In5AlAs6 (Pm) | PBEsol | V/N: 27.3 A^3/atom
Hf3PbC2 (P63/mmc) | BEEF-vdW | V/N: 16.3 A^3/atom
KO₃Ta (Fd-3m) | r²SCAN | V/N: 14.9 A^3/atom [measured: KO3Ta (Pm-3m): volume = 12.69 Å³/atom (298 K, diffraction)]
AsAu₂InSe₄ (I-4) | r²SCAN | V/N: 27.5 A^3/atom
Pb2Zn3S5 (R3m) | HSE06 | V/N: 25.1 A^3/atom
Nb₂NiSb (P2₁/m) | HISS | V/N: 16.9 A^3/atom
Cd₅Mg₂STe₆ (Cm) | r²SCAN | V/N: 33.1 A^3/atom
Fe₅PdPt₄ (Pmmm), under an applied pressure of 4 GPa | SevenNet-0 (machine-learned potential) | V/N: 13.6 A^3/atom
half-Heusler HfNiSn (F-43m) | r²SCAN | V/N: 18.6 A^3/atom [measured: volume = 18.77 Å³/atom (diffraction)]
γ-Cu3Sn (Fm-3m) | MACE-MPA-0 (machine-learned potential) | V/N: 14.5 A^3/atom [measured: Cu3Sn (Cmcm): volume = 14.28 Å³/atom (293 K, diffraction)]
SSc₃Zn (Cmcm) | MACE-MPA-0 (machine-learned potential) | V/N: 20.3 A^3/atom
Au₂In₂Sn₃ (I4/mmm), +1.5% [010] uniaxial strain | PET-OMat-S (machine-learned potential) | V/N: 24.7 A^3/atom